[rigid-ion Morse (force field)] copper aluminum dioxide (I-42d, #122): bulk modulus = 200 GPa [experiment: CuAlO2 (R-3m): bulk modulus = 200 GPa (high-pressure X-ray diffraction)]
[DFT-r2SCAN] Fe4O9W2 (P-3c1, #165): net magnetic moment = 0.93 μB per atom
[PET-OMAD-S (machine-learned potential)] Br2CaCsI (P4/mmm, #123): volume = 38.8 Å³ per atom
[DFT-PBEsol] zinc-blende ZnSe, same cell size and shape as MnSe: theoretical smallest direct gap = 0.875 eV [experiment: unstrained ZnSe (cubic, F-43m): band gap = 2.67 eV (300 K)]